First-principles data

Compound & Symmetry & observed & Method & Volume [Å³/atom] \\
\hline
In$_2$SnSTe$_2$ & P3m1 & - & optPBE-vdW & 30.3 \\
YSeF & P6$_3$/mmc & YSeF (Pnma): volume = 21.28 Å³/atom (diffraction) & PBEsol & 20.9 \\